Calculated properties

Cd2SiO4 (space group Pnma) / r2SCAN / calculated minimum direct band gap: 2.30 eV
pyrite-type GeO2 / HSE06 / calculated minimum direct band gap: 3.15 eV [experiment: GeO2 (rutile, P42/mnm): band gap 4.68 eV]
scheelite ScVO4 / HSE06 / calculated minimum direct band gap: 3.98 eV [experiment: ScVO4 (I41/amd): optical gap 3.49 eV (77 K, lowest band of the luminescence excitation spectrum)]
Ca3Al2O6 (space group R-3, No. 148) / HSE06 / calculated minimum direct band gap: 4.99 eV / density: 2.97 g/cm3 / formation energy with respect to competing phases: 69 meV atom⁻¹ [experiment: Ca3Al2O6 (Pa-3): density 3.04 g/cm³ (293 K)]